First-principles data

In experiments on FeNbO4 (P2/c), the volume is 10.82 Å³/atom (diffraction). tetragonal FeNbO₄ (iron(III) niobate) in I4₁md was studied in r²SCAN, where its average volume per atom equals 11.1 Å3/atom.